Calculated properties

Task: estimate the GFN1-xTB (tight binding) result for GeC (P63/mmc, #194) (under 1 GPa) (remark: without LO-TO splitting).
Answer: top optical phonon 818 cm⁻¹

Q: What does LDA give for Sb2Te3 (R-3m, #166) (uniaxial [11-20] strain of +1.5%, laterally clamped) (remark: without LO-TO splitting)?
A: The top optical phonon is 164 cm⁻¹.
Measurements on unstrained Sb2Te3 (rhombohedral, R-3m) find a highest zone-centre phonon of 165 cm⁻¹ (Raman spectroscopy).

Q: What does PBE+D3(BJ) give for Sb2S3 (Pnma, #62) (remark: without LO-TO splitting)?
A: The top optical phonon is 325 cm⁻¹.

Task: estimate the PET-OMat-S (machine-learned potential) result for Cd3PbSe4 (Pm-3m) (remark: without LO-TO splitting).
Answer: top optical phonon 134 cm⁻¹

Task: estimate the r2SCAN result for rock-salt HfN (Fm-3m) (remark: without LO-TO splitting).
Answer: top optical phonon 500 cm⁻¹

Task: estimate the PET-OMat-S (machine-learned potential) result for Ni2GeSi (Pmc21, #26) (remark: without LO-TO splitting).
Answer: top optical phonon 363 cm⁻¹

Task: estimate the PBEsol result for KNCO (R3m, #160) (remark: without LO-TO splitting).
Answer: top optical phonon 2232 cm⁻¹

Q: What does RPBE give for RhCoAl2 (P4/mmm, #123) (uniaxial [100] strain of +1.5%) (remark: without LO-TO splitting)?
A: The top optical phonon is 368 cm⁻¹.

Q: What does PET-OMat-S (machine-learned potential) give for GeV2Te4 (I-4m2) (remark: without LO-TO splitting)?
A: The top optical phonon is 210 cm⁻¹.

Q: What does PET-OMAD-S (machine-learned potential) give for ω-Ti (ε_biax = +3% in the (10-10) plane) (remark: without LO-TO splitting)?
A: The top optical phonon is 203 cm⁻¹.

Task: estimate the PBE result for W3MoO12 (P4, #75) (ε_biax = +1.5% in the (001) plane) (remark: without LO-TO splitting).
Answer: top optical phonon 1021 cm⁻¹

Task: estimate the PET-MAD-S 1.6 (machine-learned potential) result for InGaNAs (P3m1) (remark: without LO-TO splitting).
Answer: top optical phonon 614 cm⁻¹

Task: estimate the MACE-MPA-0 (machine-learned potential) result for IrCo2PtSi4 (Pm) (remark: without LO-TO splitting).
Answer: top optical phonon 400 cm⁻¹

Task: estimate the PET-OMAD-S (machine-learned potential) result for CdHgSeTe (P3m1, #156) (uniaxial [0001] strain of -1.5%, laterally clamped) (remark: without LO-TO splitting).
Answer: top optical phonon 164 cm⁻¹

Task: estimate the PET-MAD-S 1.6 (machine-learned potential) result for Nb4CN3 (Pmm2, #25) (remark: without LO-TO splitting).
Answer: top optical phonon 710 cm⁻¹

Q: What does r2SCAN give for a 2D sheet of HgCl2 (remark: without LO-TO splitting)?
A: The top optical phonon is 223 cm⁻¹.